[r2SCAN+D3(BJ)] CClN (Pmmn), under 4.5 GPa: volume = 15.4 Å³/atom; vs expt.: CClN (Pmmn) at ambient pressure: volume = 21.63 Å³/atom (diffraction)
[MS-PBEl] C2Mo (P6/mmm), using the MoB2 cell parameters: density of states within about 0.2 eV of the Fermi level = 0.696 states/eV per atom, mean Fermi velocity = 6.013 10⁵ m/s
[r2SCAN meta-GGA] Al10MoNb2Pt2W (Fmm2), under 5 GPa: lattice constant a = 7.345 Å, lattice constant b = 7.491 Å, lattice constant c = 17.25 Å, density = 7.877 g/cm³, mean distance to the nearest neighbour = 2.629 Å, shortest distance from W to its first shell of neighbours = 2.636 Å
[DD-r2SCANH] Ca2Cl3Cs2FH2 (Cmcm): calculated band gap = 6.55 eV
[mBJ] CuBS2 (P21), +1.5% uniaxial strain along [001], other dimensions held (remark: doubtful): hole mass (harmonic mean over directions) = 1.577 m_e
[r2SCAN meta-GGA] Mn3Nb2V (P6_3/mmc), 120° spin structure (remark: doubtful): net magnetic moment = 0.00 μB/atom
[r2SCAN meta-GGA] HfO (P-62m), under uniaxial strain of -2% in the [11-20] direction: energy relative to the unstrained cell = 5.243 meV/atom, uniaxial stress, positive in tension = -6.780 GPa
[SOGGA11] NiPdPt2Sc4 (R-3m), under 12 GPa: density of states within about 0.2 eV of the Fermi level = 0.618 states/eV per atom